{"compound": "C6H2F4", "space_group": "#14", "method": "mBEEF", "remark": "doubtful: it includes the strain energy of another functional's geometry", "energy of formation [eV/atom]": -0.73}
{"compound": "ScSn2TaO6", "space_group": "P4/mmm", "system": "on the lattice of ScPb2TaO6", "method": "DFT-PBEsol", "calculated band gap [eV]": 1.47}
{"compound": "Zr4As3O", "space_group": "#65", "method": "SevenNet-l3i5 (machine-learned potential)", "volume [Å³/atom]": 18.9}
{"compound": "W2AlInSe8", "space_group": "#8", "method": "optB88-vdW", "remark": "doubtful: it includes the strain energy of another functional's geometry", "energy of formation [eV/atom]": -0.38}
{"compound": "RuCo2PtRh2Al6", "space_group": "#25", "method": "PET-OMat-S (machine-learned potential)", "bulk modulus [GPa]": 183}
{"compound": "Al5GaP5As", "space_group": "#25", "method": "GFN1-xTB (tight binding)", "remark": "without LO-TO splitting", "top optical phonon [cm-1]": 419}
{"compound": "Cd4SnSiO8", "space_group": "#156", "method": "DFT-r2SCAN", "mean electron mass [m_e]": 0.26}
{"compound": "KTlO", "space_group": "#12", "system": "-0.8% [100] uniaxial strain", "method": "vdW-DF", "hole mass (harmonic mean over directions) [m_e]": 2.054, "energy relative to the unstrained cell [meV/atom]": 0.136, "uniaxial stress, positive in tension [GPa]": -0.208}
{"compound": "ZnSnAsP", "space_group": "#24", "system": "+1.2% [100] uniaxial strain", "method": "GLLB-SC", "hole mass (harmonic mean over directions) [m_e]": 0.124}
{"compound": "SrCaCuO2F2", "space_group": "#63", "system": "constrained to the SrPbCuO2F2 lattice", "method": "DFT-r2SCAN", "bulk modulus [GPa]": 70}
{"compound": "VPtSe3Te", "space_group": "Cm", "system": "+1% biaxial strain in the (100) plane", "method": "HSE06+D3(BJ)", "largest spin moment on one atom [μB]": 1.390}
{"compound": "Cd4HgSe2Te3", "space_group": "#160", "system": "at 4 GPa", "method": "DFT-r2SCAN", "volume [Å³/atom]": 30.3}
{"compound": "Ir5CoAl4", "space_group": "#123", "system": "at 20 GPa", "method": "DFT-PBEsol", "volume [Å³/atom]": 12.4}
{"compound": "BaAgZn2", "space_group": "R-3m", "method": "DFT-HSE06", "volume [Å³/atom]": 26.6}
{"compound": "TiAgCo2", "space_group": "#123", "method": "DFT-PBEsol", "remark": "without LO-TO splitting", "top optical phonon [cm-1]": 271}
{"compound": "WMo2S6", "system": "2D sheet", "method": "DFT-r2SCAN", "ionization energy [eV]": 6.05}
{"compound": "VCrMoMn", "space_group": "#131", "method": "DFT-PBEsol", "energy of formation [eV/atom]": -0.06}
{"compound": "Fe2Pd3Ni3", "space_group": "#6", "method": "EAM (force field)", "volume [Å³/atom]": 12.7}
{"compound": "NbFe2Al", "space_group": "P4/mmm", "method": "PET-OMat-S (machine-learned potential)", "shear modulus (Hill average) [GPa]": 96.23, "Young's modulus (Hill average) [GPa]": 248.0, "elastic constant C11 [GPa]": 333.2, "elastic constant C12 [GPa]": 138.3, "elastic constant C13 [GPa]": 114.5, "elastic constant C33 [GPa]": 356.0}
{"compound": "HfSnO4", "space_group": "#129", "method": "DFT-r2SCAN", "density [g/cm³]": 9.276, "mean distance to the nearest neighbour [Å]": 2.188, "lattice constant a [Å]": 3.576, "lattice constant c [Å]": 10.11, "mean distance from the Sn site to its 8 nearest neighbours [Å]": 2.194}
{"compound": "n = 2 Ruddlesden–Popper Ba3Hf2S7", "system": "shear strain of +2.4% between the [110] and [001] directions", "method": "DFT-PBEsol", "mean electron mass [m_e]": 0.23}
{"compound": "Fe3Ir13", "space_group": "#38", "method": "PET-OMat-S (machine-learned potential)", "remark": "without LO-TO splitting", "top optical phonon [cm-1]": 210}
{"compound": "Fe6CoNi5", "space_group": "#10", "method": "DFT-PBEsol", "density of states within about 0.4 eV of the Fermi level [states/eV per atom]": 0.950, "spin polarisation near the Fermi level [%]": -23.28, "largest spin moment on one atom [μB]": 2.543}
{"compound": "PuPt", "space_group": "#63", "method": "DFT-PBEsol", "density of states within about 0.2 eV of the Fermi level [states/eV per atom]": 3.707, "mean Fermi velocity [10⁵ m/s]": 0.974, "spin polarisation near the Fermi level [%]": 87.36, "largest spin moment on one atom [μB]": 4.809}
{"compound": "Ba3CaHf2O8", "space_group": "P-3m1", "method": "DFT-PBEsol", "hole mass (harmonic mean over directions) [m_e]": 1.682}
{"compound": "CuAgAl2S3Te", "space_group": "#6", "method": "SCAN0", "calculated band gap [eV]": 2.07}
{"compound": "SrPd4O8", "space_group": "#166", "system": "(0001) plane strained biaxially by -1.5%", "method": "PET-MAD-S 1.6 (machine-learned potential)", "energy relative to the unstrained cell [meV/atom]": 5.544, "mean in-plane stress, positive in tension [GPa]": -4.108}
{"compound": "Sr2LiAgP2", "space_group": "#25", "method": "DFT-r2SCAN", "remark": "doubtful: the gap is so narrow that the bands may be inverted", "mean electron mass [m_e]": 0.73}
{"compound": "C26H10F4S4", "space_group": "#14", "system": "at 0.5 GPa", "experiment": "C26H10F4S4 (P21/c) at ambient pressure: volume 11.46 Å³/atom (113 K, diffraction)", "method": "rev-vdW-DF2", "volume [Å³/atom]": 10.8}
{"compound": "MnIn2S2Se2", "space_group": "#5", "system": "parallel spin alignment", "method": "DFT (LDA)", "volume [Å³/atom]": 24.2}
{"compound": "Ta2O5", "space_group": "#12", "system": "-2.25% biaxial (010) strain at constant perpendicular cell length", "experiment": "unstrained Ta2O5 (phase not stated): band gap 4.0 eV", "method": "DFT-PBEsol", "calculated band gap [eV]": 3.18}
{"compound": "Mn3SnGe2", "space_group": "#191", "method": "DFT (LDA)", "net moment [μB/atom]": 0.86}